DFT results

formula; symmetry; system; lab value; method; remark; highest Γ-point phonon frequency [cm^-1]
V3Mo5; P4/mmm; P = 8 GPa; -; DFT-PBEsol; without LO-TO splitting; 323
Sc3CoAu2; P4/mmm; -; -; SevenNet-0 (machine-learned potential); without LO-TO splitting; 203
CaAl2SnO6; R3; -; -; DFT-PBEsol; without LO-TO splitting; 720
Fe6ZnGe; P4/mmm; -; -; DFT-r2SCAN; without LO-TO splitting; 308
Ca2LaNbO6; R3; P = 8 GPa; -; DFT-PBEsol; without LO-TO splitting; 745
ordered In0.5Ga0.5P0.25Sb0.75; P3m1; uniaxial strain ∥ [0001]: -0.8%; -; DFT-PBEsol; without LO-TO splitting; 305
Cs2Ga2As2O; C2/m; -; -; DFT-r2SCAN; without LO-TO splitting; 639
OF2; I41/amd; at 1 GPa; -; PBEsol+D3; without LO-TO splitting; 941
MgRhSb; F-43m; -; -; DFT-PBEsol; without LO-TO splitting; 249
GaBAs2; R3m; P = 2.5 GPa; -; MACE-MPA-0 (machine-learned potential); without LO-TO splitting; 395
ordered AlAs0.2Sb0.8; I-4; -; -; PET-OMat-S+D3(BJ) (machine-learned potential); without LO-TO splitting; 335
2H-zinc selenide; -; -4.5% equibiaxial strain in (10-10); unstrained ZnSe (zinc blende, F-43m): highest zone-centre phonon 205 cm⁻¹ (powder, 300 K, Raman scattering); DFT-PBEsol; without LO-TO splitting; 243
Cs2KZrOH5; I4mm; -0.5% uniaxial strain along [100]; -; DFT-r2SCAN; without LO-TO splitting; 1464
Au2SbAsS4; P1; -; -; DFT-PBEsol; without LO-TO splitting; 405
MgZn3Se3Te; P3m1; -0.5% biaxial strain in the (11-20) plane; -; DFT-r2SCAN; without LO-TO splitting; 308
rubidium iodide (RbI); P63/mmc; -; RbI (Fm-3m): highest zone-centre phonon 76 cm⁻¹ (film, far-infrared transmission); DFT-r2SCAN; without LO-TO splitting; 91